Ca2Cd2AsS2Cl (Imm2, No. 44) by AM05 => calculated smallest valence-to-conduction band gap at the same k-point 0.460 eV
As4Se5 (P2_1/m, No. 11) by PBEsol+D3(BJ) => calculated smallest valence-to-conduction band gap at the same k-point 1.022 eV
Bi2Se3 (P21/m) by revTPSS => calculated smallest valence-to-conduction band gap at the same k-point 1.150 eV [experiment: Bi2Se3 (tetradymite, R-3m): band gap = 0.27 eV (298 K)]
PbZnO2 (Pnma, No. 62), 8 GPa by r²SCAN => calculated smallest valence-to-conduction band gap at the same k-point 2.181 eV
PbSnS2 (P6_3mc, No. 186) by HSE => calculated smallest valence-to-conduction band gap at the same k-point 1.958 eV
barium peroxide (Cmcm, No. 63) by HSE => calculated smallest valence-to-conduction band gap at the same k-point 4.327 eV
RaPbTeO6 (P312, No. 149) by mTASK => calculated smallest valence-to-conduction band gap at the same k-point 3.095 eV
sodium niobate (P4mm, No. 99) by vdW-DF3-opt2 => calculated smallest valence-to-conduction band gap at the same k-point 2.572 eV [experiment: NaNbO3 (Pbcm): smallest direct gap = 4.45 eV (295 K, spectroscopic ellipsometry)]